formula, symmetry, system, method, remark, volume [Å³ per atom], lab value
monoclinic In2Ga4Te5Se, #8, under biaxial strain of -1.5% in the (010) plane, r²SCAN+D3(BJ), -, 30.5, -
HfMn2Cu3, P4/mmm, -, DFT-PBEsol, -, 13.6, -
monoclinic ruthenia, #12, -, MACE-MPA-0 (machine-learned potential), -, 11.6, RuO2 (P42/mnm): volume 10.45 Å³/atom (diffraction)
RuSn2, I4/mcm, -2.4% uniaxial strain along [100], DFT-r2SCAN, -, 19.4, unstrained RuSn2 (I4/mcm): volume 19.37 Å³/atom (diffraction)
cubic Ni2CuSn, #225, +1% strain applied along the [110] axis, DFT-r2SCAN, -, 13.0, unstrained Ni2CuSn (Fm-3m): volume 13.05 Å³/atom (diffraction)
monoclinic Ga2Al8P4Sb5As, #5, under biaxial strain of -1% in the (001) plane, DFT-PBEsol, -, 24.5, -
orthorhombic Ta2MoAs6, #21, -, DFT-r2SCAN, -, 17.4, -
tetragonal LaPt2Pb2, #129, -, DFT-r2SCAN, -, 24.6, -
MgZr2Pt9, P4/mmm, -, PET-MAD-S 1.6 (machine-learned potential), -, 16.0, -
trigonal In2Ga3Al3P8, #156, -, DFT-r2SCAN, -, 21.6, -
orthorhombic Ga4AlP3As2, #44, -, GFN1-xTB (tight binding), -, 22.7, -
cubic Ba6SnO8, #225, under biaxial strain of -1.5% in the (001) plane, rigid-ion Morse (force field), -, 20.4, -
Al2GaP2As, I4mm, +1.5% biaxial strain in the (110) plane, MS-PBEl, -, 17.5, -
hexagonal KGeBi, #186, -, PET-OMat-S (machine-learned potential), -, 35.7, -
monoclinic NaSbTe2, #15, -, DFT (LDA), -, 29.4, -
monoclinic CoPdNi2Si4, #6, under biaxial strain of -1.5% in the (001) plane, GFN1-xTB (tight binding), -, 13.6, -
tetragonal Zn2SnSiSb4, #82, -, DFT-r2SCAN, -, 29.5, -
monoclinic CoCu2, #11, -, EAM (force field), not the ground state, 11.6, -
tetragonal La2RhNiB2N2, #115, -, DFT-r2SCAN, -, 13.5, -
γ-zirconium monohydride, -, under biaxial strain of -0.8% in the (001) plane, DFT-r2SCAN, -, 13.0, unstrained ZrH (P42/mmc): volume 13.01 Å³/atom (diffraction)
orthorhombic MgPbZn2Te4, #38, -, DFT-HSE06, -, 34.5, -
CoPdAu2In, P3m1, -1% uniaxial strain along [0001], DFT-HSE06, -, 18.4, -
andalusite (Al2SiO5), -, at a pressure of 8 GPa, DFT-r2SCAN, -, 10.2, "Al2SiO5 (Pnnm) at ambient pressure: volume 10.70 Å³/atom (298 K, diffraction)"
Cr4Ge2CN, P-3m1, spins ferromagnetic, DFT-r2SCAN, -, 11.8, -